Calculated properties

At the GGA-PBEsol level, GeHfO8SiSn (Pm) shows a static k value of 15.9.
At the LDA level, the (11-20) surface plane of titanium tantalum carbide (TiTa3C3) (R3m) (7.7 Å thin film) shows a density of states N(E) averaged over approximately EF ± 0.2 eV of 0.609 states/eV per atom.
At the r²SCAN+rVV10 level, the (010) surface plane of nickel silicide (NiSi) (Pmmn) (4.9 Å thin film) shows a theoretical band gap of 0.00 eV. When bulk NiSi (Pnma) is measured, the band gap is 0 eV (a metal, no gap).
At the GGA-PBE level, the (100) surface plane of tungsten arsenide (WAs2) (C2/m) (12.0 Å thin film) shows a γ_surf of 1.10 J m-2.
At the GGA-PBE level, the (11-20) surface of ferroelectric LiTaO3 (R3c) (7.8 Å film) shows a ⟨dNN⟩ of 1.914 Å, a slab thickness between the outermost nuclei of 7.827 Å and a min. internuclear distance of 1.804 Å.
According to GGA-PBE, tantalum niobium silicide (TaNb2Si6) (C222) has an average distance from Nb to its 10 nearest neighbors of 2.715 Å.
According to MS2, a sheet of PdPtSTe (R3m) (3 monolayers) has a theoretical band gap of 0.00 eV.
According to PBE0, BaO6PbSnTi (Imm2) has a theoretical band gap of 4.49 eV.
At the LDA level, a sheet of SbScSe2Te (R3m) (1L nanosheet) (remark: doubtful) shows a conduction band minimum below the vacuum level of 4.32 eV.
At the GGA-PBEsol level, the (100) surface plane of titanium tungsten oxide (TiWO5) (Pmn2_1) (9.4 Å thin film) shows a γ_surf of 0.78 J m-2.
At the GGA-PBEsol level, the (110) surface plane of anatase O2Ti (I4_1/amd) (6.7 Å thin film) shows a conduction band minimum below the vacuum level of 4.30 eV. As measured, O2Ti (anatase, I41/amd) has an electron affinity of 3.9 eV.
According to optB88-vdW, the (0001) surface of hcp Pb (P63/mmc) (17.5 Å film) has a density of states N(E) averaged over approximately EF ± 0.2 eV of 0.532 states/eV per atom.